Calculations on NaIn₃P₂Te₂ (P4̄m2, no. 115) with N12 (remark: doubtful: the cell is unstable against strain in DFT) yield a modulus of rigidity (Hill average) of 13.78 GPa, a modulus of elasticity (Hill average) of 37.04 GPa, a C11 of 76.97 GPa, a C12 of 13.47 GPa, a C13 of 28.64 GPa and a C33 of 59.84 GPa.
With CHGNet 0.3.0 (machine-learned potential), we obtain for LiAlO₂ (P6₃/mmc, no. 194) (P = 4 GPa) a volume of 9.8 Å^3/atom. Measurements on LiAlO2 (P41212) at ambient pressure find a volume of 10.43 Å³/atom (345 K, diffraction).
Calculations on Be₅Fe (F4̄3m, no. 216) (-1.5% uniaxial deformation along [001]) with optB88-vdW+SOC yield a net magnetic moment μ of 0.22 μB per atom.
With PBEsol, we obtain for LaAgInGa₂ (Imm2, no. 44) a ΔHf of -0.49 eV per atom.
Calculations on Co₃C (R3̄c, no. 167) with PET-OMat-S (machine-learned potential) yield a modulus of rigidity (Hill average) of 78.69 GPa, a modulus of elasticity (Hill average) of 210.2 GPa, a C11 of 321.5 GPa, a C12 of 161.0 GPa, a C13 of 164.8 GPa and a C33 of 296.4 GPa.
Calculations on C₄Br₄S₃ (P1̄, no. 2) with HSE06+D3 (remark: doubtful) yield a conduction-band effective mass of 1.81 m_e.
With PBEsol, we obtain for Ga₃B₃As₄P₂ (P3m1, no. 156) a volume of 17.2 Å^3/atom.
With PBEsol, we obtain for MoOs₃ (Pmmn, no. 59) (+1.5% equibiaxial strain in (100)) a mean density of states in a window of roughly ±0.2 eV centred on EF of 0.758 states/eV per atom, a strain-induced change in total energy of 14.51 meV atom⁻¹ and an average in-plane stress (tensile positive) of 10.54 GPa.